First-principles data

Formula  Symmetry  Case  Method  Remark  Result  lab value
V3W  Fm-3m  -  PW91  -  average volume per atom 14.2 Å3/atom  -
half-Heusler SnAuMg  -  -  PET-OMAD-S (machine-learned potential)  -  compression modulus 72 GPa  -
tetragonal gallium aluminum phosphide Ga2AlP3  I-4m2  -  PET-OMAD-S (machine-learned potential)  -  average volume per atom 20.2 Å3/atom  -
rock-salt yttrium monosulphide  Fm-3m  +1.6% (001) biaxial strain  r2SCAN meta-GGA  -  e-ph resistivity at 300 K (I ∥ ab) 36.68 uOhm cm; phonon-limited resistivity along the c axis at 300 K 29.75 uOhm cm; λ 0.929; electronic mean free path at T = 300 K 3.092 nm  -
rock-salt ZrC  Fm-3m  -  SCAN  -  average volume per atom 13.0 Å3/atom  volume 12.98 Å³/atom (298 K, diffraction)
niningerite (magnesium monosulfide)  -  -  DFT (PBE)  -  average volume per atom 17.9 Å3/atom  volume 17.61 Å³/atom (diffraction)
wurtzite ZnO  P63mc  +2.25% uniaxial strain along [0001], other dimensions held  GW (G₀W₀@PBE)  -  calculated VBM–CBM gap 1.74 eV  unstrained ZnO (P63mc): band gap 3.2 eV (bulk)
tetragonal thallium cadmium chloride Tl2CdCl4  I4/mmm  with the lattice vectors of Cs2CdCl4  WC  doubtful  reciprocal of the direction-averaged inverse hole effective mass 1.447 mₑ  -
rock-salt barium monosulfide  Fm-3m  -1% (001) biaxial strain  DFT (PBEsol)  -  calculated density 4.487 g/cm^3; mean distance to the closest neighbouring atom 3.139 Å; minimum distance from S to its nearest neighbors 3.139 Å; first-shell S bond distance (max.) 3.181 Å; strain perpendicular to the (001) plane 0.323 %  unstrained BaS (cubic, Fm-3m): density 4.25 g/cm³ (298 K)
rhombohedral ordered Mg0.5Zn0.5O  R-3m  +1.6% [1-100] uniaxial strain, lateral dimensions fixed  PET-OMAD-S (machine-learned potential)  -  E(ε) − E(0) 2.336 meV atom⁻¹; axial stress under uniaxial loading (tensile positive) 4.705 GPa  -
O3-RhNaO2  R-3m  +1% (0001) biaxial strain  DFT (PBEsol)  -  transverse elastic wave velocity in the polycrystal 3.422 km/s; θ_D from elastic constants 510.8 K  -
monoclinic barium magnesium antimonide BaMg2Sb2  C2/m  -  HSE06 hybrid DFT  -  calculated VBM–CBM gap 1.42 eV  -
AlB2-type zirconium boride  -  -  DFT-LDA  -  average volume per atom 9.9 Å3/atom  volume 10.18 Å³/atom (diffraction)
ZnTe  F-43m  +1% biaxial strain in the (111) plane, other dimensions held  r2SCAN+rVV10  -  calculated direct band gap 1.740 eV  unstrained ZnTe (sphalerite, F-43m): band gap 2.2 eV
cubic digold sulfide (Au2S)  Pn-3m  -  DFT (PBEsol)  -  Poisson's ratio (Voigt–Reuss–Hill average) 0.479; isotropic aggregate V_P 2.960 km/s; transverse elastic wave velocity in the polycrystal 0.591 km/s; θ_D from elastic constants 69.82 K  -
Mg6Sb3As  Cm  -  PET-OMAD-S (machine-learned potential)  -  compression modulus 44 GPa  -
B1 caesium bromide  -  -  PET-OMAD-S (machine-learned potential)  -  average volume per atom 46.4 Å3/atom  -
tetragonal hafnium germanide Hf2Ge  I4/mcm  -  DFT (PBEsol)  -  near-Fermi-level density of states (DOS, window half-width ≈ 0.2 eV) 0.390 states/eV per atom; G_VRH 100.5 GPa; E_Hill 244.8 GPa; C11 261.7 GPa; C12 89.50 GPa; C13 79.67 GPa  -
tetragonal InB2N2P  I-4m2  -  MACE-MPA-0 (machine-learned potential)  doubtful: it relaxed to a cell whose proportions differ from the given one's by over 8%  compression modulus 163 GPa  -
trigonal yttrium gallium nitride YGaN2  P3m1  -1.5% (11-20) biaxial strain  DFT-LDA  doubtful  reciprocal of the direction-averaged inverse hole effective mass 2.131 mₑ  -
SrGaSnH  P3m1  -0.8% biaxial strain in the (0001) plane  DFT (PBEsol)  -  a 4.387 Å; c-axis length 5.047 Å; calculated density 5.470 g/cm^3; mean distance to the closest neighbouring atom 2.164 Å; minimum distance from Ga to its nearest neighbors 1.734 Å; first-shell Ga bond distance (max.) 1.734 Å  unstrained SrGaSnH (P3m1): a = 4.483, c = 5.191 Å (diffraction)
cubic Sr4SeO3  Pm-3m  -  DFT (PBEsol)  -  ⟨ε_∞⟩ 4.521; n_∞ (orientational average) 2.126; birefringence Δn (n_e − n_o) 0.000  -
cubic elemental potassium (K)  Im-3m  -  r2SCAN meta-GGA  -  near-Fermi-level density of states (DOS, window half-width ≈ 0.4 eV) 0.707 states/eV per atom  -
KNbS2  P63/mmc  -  DFT-LDA  -  average volume per atom 18.9 Å3/atom  volume 19.65 Å³/atom (diffraction)
sulvanite copper niobium selenide  -  -  DFT (PBEsol)  -  frequency of the lowest Γ-point optical mode (negative values denote imaginary frequencies) 75.12 cm^-1; average κ_L at 300 K 6.242 W/m-K; mean κ_lat of the monoisotopic crystal at T = 300 K 6.351 W/m-K  -
cubic Al4P3N  P-43m  -  DFT-LDA  -  average volume per atom 17.0 Å3/atom  -
monoclinic dialuminum trisulfide (Al2S3)  Cc  with the lattice vectors of Ga2S3  DFT (PBEsol)  -  calculated direct band gap 2.843 eV  unstrained Al2S3 (α, P61): band gap 4.1 eV (300 K)
AlB2-type niobium diboride  P6/mmm  -  DFT (PBEsol)  -  frequency of the lowest Γ-point optical mode (negative values denote imaginary frequencies) 435.2 cm^-1; electronic mean free path at T = 300 K 7.656 nm  -
cubic ordered LiI0.25Cl0.75  Pm-3m  -  r2SCAN meta-GGA  -  average volume per atom 19.7 Å3/atom  -
rhombohedral potassium yttrium selenide KYSe2  R-3m  with the lattice vectors of KYS2  DFT-LDA  -  reciprocal of the direction-averaged inverse hole effective mass 0.358 mₑ  -
NbPt2  Immm  -  DFT (PBEsol)  -  compression modulus 275 GPa  -
tetragonal ordered Hf0.5Ti0.5Ge  P4/mmm  -  r2SCAN meta-GGA  -  direction-averaged ρλ 34.67 10⁻¹⁶ Ω m²; resistivity–mean free path product in the basal plane 34.99 10⁻¹⁶ Ω m²; ρλ figure of merit for c-axis transport 34.06 10⁻¹⁶ Ω m²; Poisson's ratio (Voigt–Reuss–Hill average) 0.323  -